Calculated properties

PBEsol+DMFT predicts that SrRuS3 [Pnma, no. 62] has a calculated band gap of 0.00 eV. HSE06 hybrid DFT predicts that AlBi2Se4 [R-3m, no. 166] (in the InBi2Se4 lattice) has a calculated band gap of 0.00 eV. GGA-PBEsol gives Nb2Sn [P63/mmc, no. 194] a calculated band gap of 0.00 eV. r2SCAN meta-GGA gives BaZrPb2O6 [P4mm, no. 99] a calculated band gap of 0.75 eV. When InAs (wurtzite, P63mc) is measured, the band gap is 0.48 eV (nanostructure, 10 K, polarized photocurrent spectroscopy). optB88-vdW gives wurtzite InAs [P63mc] (+2% uniaxial strain along [0001]) a calculated band gap of 0.00 eV. mBEEF predicts that LaNiO2 [P4/mmm, no. 123] has a calculated band gap of 0.00 eV. PBEsol+DMFT gives NbMoPt6 [P4/mmm, no. 123] ((001) in-plane biaxial strain of -1%) a calculated band gap of 0.00 eV. Experimentally, unstrained ZnTe (zincblende, F-43m) has a band gap of 2.3 eV. r2SCAN+SOC gives ZnTe (+3.6% [110]/[001] shear strain) a calculated band gap of 1.35 eV. SOGGA gives Ta16AgAu [C2/m, no. 12] a calculated band gap of 0.00 eV. Experiment gives unstrained TiS2 (C6 (CdI2 type), P-3m1) an optical gap of 0.7 eV (298 K, near-stoichiometric, slightly Ti-rich). HSE06+D3(BJ) gives 1T-TiS2 [P-3m1] (+2% uniaxial strain along [0001]) a calculated band gap of 0.58 eV. rMS-RPBEl predicts that Ba2AlP2 [Cmc21, no. 36] (in the Ba2InP2 lattice) has a calculated band gap of 0.00 eV. PBE0 predicts that CoAsO4 [P2/m, no. 10] has a calculated band gap of 4.93 eV. PBEsol+DMFT predicts that MnCrIr2 [P2/m, no. 10] has a calculated band gap of 0.00 eV. LDA (VWN) gives SrNiGa6 [P4/mmm, no. 123] (in the CaNiGa6 lattice) a calculated band gap of 0.00 eV. HSE06+D3(BJ) gives Bi4As4Se8TeS3 [Pm] a calculated band gap of 0.60 eV. Experimentally, SiO2 (phase not stated) has a band gap of 8.6 eV (bulk). v2-sregTM gives orthorhombic tridymite (SiO2) [C2221, no. 20] a calculated band gap of 5.58 eV. HSE06 hybrid DFT gives Ca2USb2O10 [C2/m, no. 12] a calculated band gap of 4.24 eV. HSE06 hybrid DFT predicts that W4PdGaS8 [F-43m] has a calculated band gap of 0.00 eV. r2SCAN meta-GGA gives Co3AgCu4 [Pmm2, no. 25] (in the Pt3AgCu4 lattice) a calculated band gap of 0.00 eV. HSE06 hybrid DFT predicts that MgY2Se4 [I-4, no. 82] (in the MgIn2Se4 lattice) has a calculated band gap of 3.14 eV. AM05 predicts that ScPb2TaO6 [P4/mbm] has a calculated band gap of 1.77 eV. TM gives ZrPdAuTl [F-43m, no. 216] a calculated band gap of 0.00 eV. HSE06+D3(BJ) gives Re2VS4Te2 [P3m1, no. 156] a calculated band gap of 0.00 eV. WC predicts that CaCu2O3 [Cmmm, no. 65] has a calculated band gap of 0.00 eV. HSE06 hybrid DFT predicts that Ta3PdAu2 [P4/mmm, no. 123] (in the Ta3PdPt2 lattice) has a calculated band gap of 0.00 eV. HSE06 hybrid DFT predicts that Ni3Cu [Pmm2, no. 25] has a calculated band gap of 0.00 eV. As measured, unstrained CaMoO4 (tetragonal scheelite, I41/a) has a band gap of 4.5 eV (single crystal, optical absorption). GW (G₀W₀@PBE) predicts that scheelite-type CaMoO4 (+4.5% [110]/[001] shear strain) has a calculated band gap of 5.59 eV. LDA+SOC gives Nb3Mo5 [P4/mmm, no. 123] a calculated band gap of 0.00 eV. Measurements on Nb2CS2 (MXene) find a band gap of 0 eV (a metal, no gap). DFT-LDA gives Nb2CS2 [R-3m] a calculated band gap of 0.00 eV. HSE06 hybrid DFT gives ZnN6 [C2] (+1.6% biaxial strain in the (010) plane) a calculated band gap of 5.08 eV. HSE06 hybrid DFT predicts that PbTi2SnO6 [Fm-3m] (at 8 GPa) has a calculated band gap of 2.22 eV. HSE06 hybrid DFT gives Ca2In6SiGe [Amm2, no. 38] a calculated band gap of 0.00 eV.